Computed values

At the GGA-PBEsol level, Pt$_{7}$Li (Fm-3m) (lattice parameters set to Pt$_{7}$Cu values) shows a mean NN distance of 2.745 Å and a mean bond length between the Li site and its 12 nearest neighbours of 2.745 Å.
At the PET-OMAD-S (machine-learned potential) level, ZrTaCN (P3m1) (-0.5% biaxial strain in the (0001) plane) shows an average volume per atom of 11.3 Å^3/atom.
According to GGA-PBE, LaPb$_{2}$NbO$_{6}$ (Amm2) has a formation enthalpy of -2.25 eV atom⁻¹.
According to r²SCAN, GaAlNSb (P3m1) has an average volume per atom of 19.1 Å^3/atom.
At the PET-OMat-S (machine-learned potential) level, VTa$_{2}$MoSi$_{8}$ (P4/mmm) shows an elastic constant C$_{44}$ of 170.9 GPa.
According to DFT-LDA, Fe2NiCu (Cm) has an average volume per atom of 10.5 Å^3/atom.
Experimentally, Si0.5Ge0.5 (diamond-type random alloy, Fd-3m) has a highest zone-centre phonon of 490 cm⁻¹ (film, 300 K, Raman scattering). At the GGA-PBE level, SiGe (Pmma) (-0.8% [001] uniaxial strain) (remark: without LO-TO splitting) shows a highest optical phonon frequency at Γ of 468 cm^-1.
At the PBE0@PBE level, SnSi$_{3}$O$_{8}$ (P3m1) shows a calculated bandgap of 5.94 eV.
According to GGA-PBE, PtPdNi$_{2}$Ge$_{4}$ (Pm) has a lattice parameter a of 5.610 Å, a lattice constant b of 3.607 Å, a unit-cell parameter c of 6.066 Å, a calculated density of 9.597 g/cm3, a mean NN distance of 2.445 Å and a lattice angle β of the conventional cell of 90.06 degrees.
According to GGA-PBE, CdPbSeTe (Pmm2) has a calculated bandgap of 0.49 eV.
At the GGA-PBE level, AlCu (R-3m) (on the lattice of PtCu) shows a mean NN distance of 2.616 Å and a mean bond length between the Al site and its 12 nearest neighbours of 2.747 Å.
At the r²SCAN level, GeSi$_{2}$N$_{4}$ (Pm) shows a calculated E$_{g}$^dir of 4.347 eV.
At the PET-OMat-S (machine-learned potential) level, FePt$_{3}$Ni$_{2}$ (P2/m) ((001) biaxial strain, ε = +0.8%) shows an average volume per atom of 13.5 Å^3/atom.
According to r2SCAN+D3(BJ), AlInP$_{2}$ (P-3m1) has a density of states N(E) averaged over approximately E$_{F}$ ± 0.2 eV of 0.384 states/eV per atom.
At the GGA-PBEsol level, In2Sb2SeTe5 (Cm) shows a mean bond length between the In site and its 6 nearest neighbours of 3.004 Å.
At the GGA-PBE level, MnZnTe$_{2}$ (P-4m2) (remark: not the ground state; doubtful: it includes the strain energy of another functional's geometry) shows a relative energy vs. the P-3m1 polymorph of -169.7 meV atom⁻¹.
At the PET-OMAD-S (machine-learned potential) level, hexagonal tungstia (P6/mmm) (+0.8% [0001] uniaxial strain) shows a total energy per atom referenced to zero strain of 1.628 meV atom⁻¹ and a tension-positive uniaxial stress of 4.294 GPa.
According to r2SCAN+rVV10, Mn$_{2}$RuNbO$_{6}$ (R3) (remark: not the ground state; doubtful: it includes the strain energy of another functional's geometry) has a formation enthalpy of -2.02 eV atom⁻¹.
At the GGA-PBE level, InGaAl4N6 (Cm) (-3% biaxial strain in the (010) plane, other dimensions held) shows a conduction-band effective mass of 0.28 m0.
According to MACE-MPA-0 (machine-learned potential), Li2PbNb2O7 (I4/mmm) has an average volume per atom of 12.5 Å^3/atom.
At the GGA-PBE level, silver tantalate (AgTaO$_{3}$) (Pm-3m) ((001) plane strained biaxially by -3%, remaining dimensions unchanged) (remark: doubtful) shows a directionally averaged hole effective mass (harmonic mean) of 0.859 m0.
At the GGA-PBEsol level, HgZn3Te4 (P3m1) shows a softest optical mode frequency at q = 0 (negative if unstable) of 22.85 cm^-1.
At the PET-MAD-S 1.6 (machine-learned potential) level, Cd$_{2}$SnMgO$_{4}$ (Pmm2) shows an average volume per atom of 15.6 Å^3/atom.
At the HSE06@PBE level, W$_{2}$SSe$_{3}$ (P3m1) shows a calculated bandgap of 1.23 eV.
At the PBE+U level, CaFe$_{4}$O$_{7}$ (C2/c) shows an average volume per atom of 14.8 Å^3/atom.
At the DFT-LDA level, GaAlSb$_{2}$ (Cm) ((001) biaxial strain, ε = +1.6%) shows a lattice parameter a of 16.25 Å, a lattice constant b of 4.369 Å, a unit-cell parameter c of 10.14 Å, a calculated density of 4.901 g/cm3, a mean NN distance of 2.641 Å and a d$_{min}$(Sb–first shell) of 2.625 Å.
According to rev-vdW-DF2, Cd$_{4}$AsPCl$_{2}$ (Pm) (62% unlike-species pairs, Pm ordering) has an energy difference ΔE with respect to the Pm arrangement having 46% dissimilar-atom pairs of -93.28 meV atom⁻¹.
According to PBE+U, MgNiZn$_{8}$O$_{10}$ (Cm) has a formation enthalpy of -1.83 eV atom⁻¹.
According to PET-OMAD-S (machine-learned potential), LiMgF2 (P4/mmm) (at 10 GPa) has an elastic constant C$_{44}$ of 8.60 GPa and a ν$_{H}$ of 0.364.
According to PET-OMAD-S (machine-learned potential), Ta2HfSi6 (C222) (remark: without LO-TO splitting) has a highest optical phonon frequency at Γ of 385 cm^-1.
At the r²SCAN level, MnRuAs (P-62m) (pressure: 6 GPa) shows a density of states N(E) averaged over approximately E$_{F}$ ± 0.2 eV of 0.279 states/eV per atom, a spin polarization P close to the Fermi level of -56.53 % and a largest atomic spin magnetic moment of 3.716 Bohr magnetons.
According to GGA-PBEsol, Sr$_{2}$RuNbO$_{6}$ (P4/mmm) has a formation enthalpy of -2.49 eV atom⁻¹.